Computed values

With HSE, we obtain for trigonal CaCd₂As₂ (P3̄m1) a computed minimum vertical gap between the valence and conduction bands of 0.96 eV.

With HSE, we obtain for trigonal Hf₅Ge₃O₁₆ (P3₁) a computed minimum vertical gap between the valence and conduction bands of 5.71 eV, a density ρ of 9.04 g/cm3 and a decomposition energy ΔEd (compound minus competing phases) of 65 meV/atom.

With HSE, we obtain for BiTeBr (P21/m) a computed minimum vertical gap between the valence and conduction bands of 1.77 eV. In the lab, BiTeBr (P3m1) shows a smallest direct gap of 0.5 eV (295 K, absorption edge).

With r2SCAN+rVV10, we obtain for trigonal Tl₂TiF₆ (P3̄m1) a computed minimum vertical gap between the valence and conduction bands of 4.03 eV.

With HSE, we obtain for monoclinic BeHF (C2) a computed minimum vertical gap between the valence and conduction bands of 7.53 eV.

With HSE, we obtain for hexagonal silver chromium diselenide (P6₃mc) a computed minimum vertical gap between the valence and conduction bands of 1.57 eV. Measurements on AgCrSe2 (R3m) find a smallest direct gap of 0.84 eV (film, 100 nm, optical absorption edge).

With HSE06+D3, we obtain for monoclinic RbOH·H₂O (P2₁) a computed minimum vertical gap between the valence and conduction bands of 6.11 eV, a density ρ of 2.98 g/cm3 and a decomposition energy ΔEd (compound minus competing phases) of 13 meV/atom.

Calculations on monoclinic OH₂ICl (Cm) with r2SCAN+D4 yield a computed minimum vertical gap between the valence and conduction bands of 2.37 eV.

With HSE, we obtain for monoclinic Na₉Sm₆NbO₁₆ (P2) (remark: 4f levels left out) a computed minimum vertical gap between the valence and conduction bands of 4.63 eV.

With HSE, we obtain for PaSe2Cl (P21/m) a computed minimum vertical gap between the valence and conduction bands of 1.27 eV.

Calculations on orthorhombic nickel(II) selenite (Pnma) with GGA-PBE yield a computed minimum vertical gap between the valence and conduction bands of 1.34 eV.

With HSE, we obtain for tetragonal germanium disulphide (P4₂/nmc) a computed minimum vertical gap between the valence and conduction bands of 2.46 eV.

Calculations on Tl2Sn3Te10 (I422) with HSE yield a computed minimum vertical gap between the valence and conduction bands of 0.56 eV.

With HSEsol, we obtain for monoclinic Sr₃BiO₃Br₃ (Cm) a computed minimum vertical gap between the valence and conduction bands of 4.98 eV, a density ρ of 4.10 g/cm3 and a decomposition energy ΔEd (compound minus competing phases) of 181 meV/atom.

With HSE, we obtain for cubic perovskite cesium cadmium tribromide (Pm3̄m) a computed minimum vertical gap between the valence and conduction bands of 2.33 eV. As measured, CsCdBr3 (P63/mmc) has an optical gap of 4.1 eV (experimental value quoted from earlier work).

With HSE, we obtain for Tl2HgSb2Te5 (R3m) a computed minimum vertical gap between the valence and conduction bands of 0.82 eV.